C40 vanadium disilicide; r2SCAN+rVV10 (remark: doubtful: it includes the strain energy of another functional's geometry); formation energy: -0.49 eV per atom; vs measured: formation enthalpy = -30 kcal/mol, or -0.434 eV/atom (298 K)
Sn4Te5 (I4/m); r2SCAN; bulk modulus: 35 GPa
Ag₂Al₂Se₃Te (C2), (001)-plane biaxial strain: -3%; AK13; calculated band gap: 2.66 eV
C₂BiO₃ (C2/m), (100)-plane biaxial strain: -0.8%; evGW@r2SCAN; calculated band gap: 4.65 eV
MnPdNi₁₀ (C2/m); HSE06 (remark: doubtful: the cell isn't fully relaxed); magnetic moment: 1.11 μB per atom
NiPtF6 (R-3), -1.5% biaxial strain in the (10-10) plane; PBEsol+U; magnetic moment: 0.25 μB per atom; vs measured: unstrained NiPtF6 (LiSbF6 type, R-3): saturation moment per atom = 0.136 μB (4.2 K, magnetization vs 1/H)
HfPdCu4 (F-43m); r2SCAN; density: 11.22 g/cm³; mean distance to the nearest neighbour: 2.548 Å; lattice constant a: 6.833 Å; mean distance from the Pd site to its 16 nearest neighbours: 2.863 Å
MoNi4 (I4/m); r2SCAN+rVV10; formation energy: -0.04 eV per atom
pirquitasite (silver zinc tin sulfide) (I-4), under 8 GPa pressure; PBEsol; volume: 20.2 Å³ per atom
K₂RhO₂F (P-3m1); PBEsol; static dielectric constant: 8.4
27R-silicon carbide, -1.5% axial strain in the [1-100] direction; PBEsol; volume: 10.2 Å³ per atom; vs measured: unstrained SiC (27-layer polytype, R3m): volume = 10.34 Å³/atom (diffraction)
orthorhombic GeS (Pnma); r2SCAN+rVV10; volume: 21.1 Å³ per atom; vs measured: volume = 20.54 Å³/atom (diffraction)
NaTbO₂ (I4₁/amd), (001)-plane biaxial strain: +1%; PBEsol (remark: without LO-TO splitting); highest zone-center phonon: 397 cm⁻¹
VW₂Mo₅ (I4/mmm); HSE06 (remark: without LO-TO splitting); highest zone-center phonon: 291 cm⁻¹
L12 Mn3Ge (Pm-3m), +2.4% uniaxial strain along [001]; LAK (remark: doubtful); energy relative to the unstrained cell: 1.042 meV/atom; uniaxial stress, positive in tension: 1.210 GPa
HgZn₇S₆Te₂ (P3m1); WC (remark: doubtful: the gap is so narrow that the bands may be inverted); electron effective mass: 0.11 electron masses
SrMg2H6 (P4/mmm), at 16 GPa; N12; volume: 9.7 Å³ per atom
NaTlS₂ (P-6m2); PBEsol (remark: without LO-TO splitting); highest zone-center phonon: 391 cm⁻¹
arsenic(III) oxide (As₂O₃) (P31c), under 5 GPa pressure; MACE-MPA-0 (machine-learned potential); volume: 14.0 Å³ per atom; vs measured: As2O3 (P21/c) at ambient pressure: volume = 15.41 Å³/atom (diffraction)
Y₂IrAuC (P4/mmm); HSE06; volume: 19.2 Å³ per atom
InGaAl₂N₄ (P-42m); PBEsol; volume: 11.8 Å³ per atom
As₃PSe₆ (Pm); HSE06+D3(BJ); calculated smallest direct gap: 0.433 eV; hole mass (harmonic mean over directions): 0.191 m_e
rutile germania, [001], [100] shear strain component = +5.4%; HSE06 (remark: without LO-TO splitting); highest zone-center phonon: 869 cm⁻¹; vs measured: unstrained GeO2 (rutile, P42/mnm): highest zone-centre phonon = 870 cm⁻¹ (B2g Raman)
AgCuZn₄ (P4/mmm); PBEsol; density of states within about 0.2 eV of the Fermi level: 0.328 states/eV per atom
Zn₂SSe (P-4m2), (001) biaxial strain, ε_∥ = +2.4%, ε_⊥ = 0; r2SCAN; static dielectric constant: 9.7
Zr3S4Te2 (P-3m1), +1% biaxial strain in the (0001) plane; r2SCAN; density of states within about 0.2 eV of the Fermi level: 0.176 states/eV per atom
Bi₂SnTe (I-42d); LDA; density of states within about 0.2 eV of the Fermi level: 0.609 states/eV per atom
RuNO₂F₆ (Cmmm), under 1.5 GPa pressure; rVV10 (remark: doubtful: it relaxed to a cell whose proportions differ from the given one's by over 8%; without LO-TO splitting); highest zone-center phonon: 2319 cm⁻¹
Hf₃MoIr₂ (Cmmm); PBEsol; formation energy: -0.71 eV per atom
Ta3W2Ni (P4/mmm); HSE06; density of states within about 0.2 eV of the Fermi level: 0.684 states/eV per atom; shear modulus (Hill average): 63.77 GPa; Young's modulus (Hill average): 175.8 GPa; elastic constant C11: 349.8 GPa; elastic constant C12: 227.9 GPa; elastic constant C13: 155.5 GPa
BaGaSb (P3m1); PET-OMAD-S (machine-learned potential); elastic constant C44: 28.70 GPa; Poisson's ratio (Hill average): 0.290; longitudinal speed of sound in a polycrystal: 3.181 km/s; transverse speed of sound in a polycrystal: 1.730 km/s; elastic Debye temperature: 182.8 K
Hf2Ti2C (P-3m1); HSE06; density of states within about 0.2 eV of the Fermi level: 0.424 states/eV per atom; shear modulus (Hill average): 90.12 GPa; Young's modulus (Hill average): 220.2 GPa; elastic constant C11: 287.5 GPa; elastic constant C12: 84.10 GPa; elastic constant C13: 49.92 GPa